At the PBE level, Sn4Ge9Si3 (space group Cm) (-3% biaxial strain in the (100) plane, other dimensions held) shows a mean distance to the nearest neighbour of 2.465 Å, a shortest distance from Sn to its first shell of neighbours of 2.547 Å and a longest distance from Sn to its first shell of neighbours of 2.764 Å.

According to EAM (force field), nickel (Ni) has a shear modulus (Hill average) of 85.47 GPa, a Young's modulus (Hill average) of 221.3 GPa, an elastic constant C11 of 244.4 GPa, an elastic constant C12 of 147.1 GPa, an elastic constant C44 of 124.7 GPa and a Poisson's ratio (Hill average) of 0.295. Experiment gives it a shear modulus of 77 GPa, a Young's modulus of 200 GPa (fcc), a C11 of 246.5 GPa (cubic, single crystal, 298 K), a C12 of 147.3 GPa (single crystal, 293 K, adiabatic), a C44 of 124.7 GPa (cubic, single crystal, 298 K) and a Poisson's ratio of 0.31 (polycrystal, 295 K).

According to PBEsol, Y6ScAlN8 (space group C2/m) has an energy of formation of -1.73 eV/atom.

At the CHGNet 0.3.0 (machine-learned potential) level, Hg2SSe (space group P-4m2) (keeping the Cd2SSe lattice) shows a bulk modulus of 53 GPa.